| Formula | Space group | Theory | Result | measured |
|---|---|---|---|---|
| ScB3O6 | C2 | HSE | calculated least direct gap 6.56 eV | - |
| Na3WN3 | Cc | HSE06+D3 | volume 14 Å³/atom | volume = 15.37 Å³/atom (293 K, diffraction) |